Calculated properties

According to MACE-MPA-0 (machine-learned potential), the Sb_Sn defect in SnSi5 in P2/m, monoclinic (1-in-4 replacement) has a substitution energy E_sub of 0.1 eV.

According to PBE+D3(BJ), a two-dimensional crystal of BiSbSeTe2 in R3m, rhombohedral (layer count 3) (remark: doubtful) has a VBM depth below vacuum of 4.7 eV.

At the r²SCAN level, the Mg_In defect (site 1 of 4) in In4AlAsSb4 in Cm, monoclinic (1-in-12 replacement) shows a theoretical electronic gap between occupied and empty levels of 0.000 eV.

According to rSCAN, Ti12AlIn3N4 in Im-3m has an electronic density of states near the Fermi level (within about 0.4 eV) of 0.988 states/eV per atom.

At the LDA level, a (110)-oriented α-tin surface (6.9 Å thick hydrogen-passivated film) shows a theoretical minimum direct band gap of 1.388 eV. Experimentally, bulk Sn (α (gray tin), Fd-3m) has a band gap of 0.0 eV (zero-gap).

At the GGA-PBE level, a (110)-oriented Fe2PtPd surface in Pmmm, orthorhombic (4.3 Å thick) shows an electronic density of states near the Fermi level (within about 0.2 eV) of 0.820 states/eV per atom, a near-EF spin polarization of -65.90 % and a largest on-site spin moment of 3.062 μB.

According to GGA-PBE, rock-salt rubidium iodide has a theoretical largest spacing between adjacent energy levels near the Fermi level of 3.769 eV and a theoretical electronic gap between occupied and empty levels of 3.769 eV. When it is measured, the band gap is 6.1 eV (rocksalt).

According to HSE03, a two-dimensional crystal of AgP2VSe6 in C2, monoclinic (1 layer thick) has a largest on-site spin moment of 1.949 μB.

According to SevenNet-0 (machine-learned potential), gadolinium orthogallate in C2/m, monoclinic (remark: without LO-TO splitting) has a maximum zone-center phonon frequency (no LO-TO splitting) of 639 cm^-1.

At the HSE level, the (001) surface of orthorhombic CaTiO3 in Pnma (10.7 Å film) shows a VBM depth below vacuum of 7.2 eV.

According to r²SCAN, the neutral V_Si defect in PtPdSi in F-43m, cubic (periodic cell with 24 atoms) has a mean outward relaxation of the nearest neighbours around the defect of -0.026 Å and a maximum displacement of a host atom from its unrelaxed position of 0.080 Å.

According to GGA-PBEsol, a (010)-oriented RhPtO4 surface in Cmmm, orthorhombic (12.8 Å thick) has an electronic density of states near the Fermi level (within about 0.2 eV) of 0.604 states/eV per atom.

According to SevenNet-l3i5 (machine-learned potential), rock-salt SrO in Fm-3m has a volume per atom of 18 Å^3/atom. In experiments on it, the volume is 17.19 Å³/atom (298 K, diffraction).

According to r²SCAN, the Sb_Nb defect in NbMoSe2Te2 in P-6m2, hexagonal (1-in-4 replacement) (remark: doubtful: it includes the strain energy of another functional's geometry) has a substitution energy E_sub of 3.5 eV.

At the GGA-PBEsol level, Ta4V in Fmmm shows a cell length a of 3.245 Å, a unit-cell edge length b of 4.603 Å, a c-axis lattice parameter of 22.44 Å, a mass density of 15.35 g cm⁻³, an average nearest-neighbour interatomic distance of 2.710 Å and a shortest interatomic distance of 2.639 Å.

At the r²SCAN level, Si2GeO6 in C2 shows an electron effective mass m* of 0.52 mₑ.

According to GGA-PBEsol, the (11-20) surface of MoRu in P-6m2 (4.1 Å film) has an electronic density of states near the Fermi level (within about 0.2 eV) of 1.319 states/eV per atom.

At the GGA-PBE level, the (110) surface of NiCu2 in C2/m (4.9 Å film) (remark: doubtful) shows an electronic density of states near the Fermi level (within about 0.2 eV) of 0.970 states/eV per atom.

At the LDA level, a two-dimensional crystal of ordered In0.5Ga0.5Se in P-3m1, trigonal (layer count 2) shows a CBM depth below vacuum of 4.5 eV.

According to r²SCAN+rVV10, a two-dimensional crystal of Zr3S4Se2 in C2/m, monoclinic (layer count 2) has a VBM depth below vacuum of 6.3 eV.

At the GGA-PBEsol level, a (10-10)-oriented CoZnTe2 surface in P-3m1, trigonal (10.9 Å thick) shows an average nearest-neighbour interatomic distance of 2.579 Å, a slab thickness d between the centres of the outermost atoms of 9.701 Å and a shortest interatomic distance of 2.520 Å.

At the GGA-PBEsol level, a (010)-oriented Ga3AlP2As2 surface in Cm, monoclinic (3.9 Å thick) shows a theoretical energy band gap of 1.7 eV.

According to GGA-PBEsol, Ni2Pt4Si3 in Amm2, orthorhombic has a mass density of 13.42 g cm⁻³, an average nearest-neighbour interatomic distance of 2.375 Å, a cell length a of 3.425 Å, a unit-cell edge length b of 10.92 Å, a c-axis lattice parameter of 6.498 Å and a Pt–neighbour distance averaged over the 4 closest atoms of 2.441 Å.

At the AM05 level, a thin (001)-oriented layer of indium monotelluride (film thickness ~9 Å) shows a work function φ of 4.6 eV.

At the GGA-PBEsol level, aluminum phosphate in P2_1, monoclinic shows a shortest interatomic distance of 1.527 Å.

According to r²SCAN, a two-dimensional crystal of AgCrP2Se6 in C2, monoclinic (1 layer thick) has a largest on-site spin moment of 3.084 μB.

At the GGA-PBEsol level, the (111) surface of CdH2 in Fm-3m (8.8 Å film) (remark: doubtful: it includes the strain energy of another functional's geometry) shows a surface formation energy of 0.2 J m-2.

At the GGA-PBEsol level, the Nb_Zr defect in Sr2ZrTiO6 in I4/m, tetragonal (1-in-4 replacement) shows a cell length a of 5.607 Å, a c-axis lattice parameter of 8.058 Å, an average distance from the impurity site to the 6 nearest atoms of 1.999 Å and a volume change per atom of -0.721 %.

According to r²SCAN+D4, Cd6Mg5HgS6Te6 in P31m, trigonal has a hole conductivity effective mass (directional harmonic mean) of 0.366 mₑ.

According to LDA, the Ga_B defect in dinickel boride in I4/mcm, tetragonal (x_Ga = 12.5%) has an electronic density of states near the Fermi level (within about 0.4 eV) of 0.661 states/eV per atom.

According to GGA-PBE, Pt6Si3Ge in C2/m has a Ge–neighbour distance averaged over the 7 closest atoms of 2.646 Å and a Si–neighbour distance averaged over the 7 closest atoms of 2.536 Å.

According to rev-vdW-DF2, the Ga_Ge defect in GeSb2Se2Te2 in R3m, rhombohedral (1-in-4 replacement) has a substitution energy E_sub of -0.1 eV.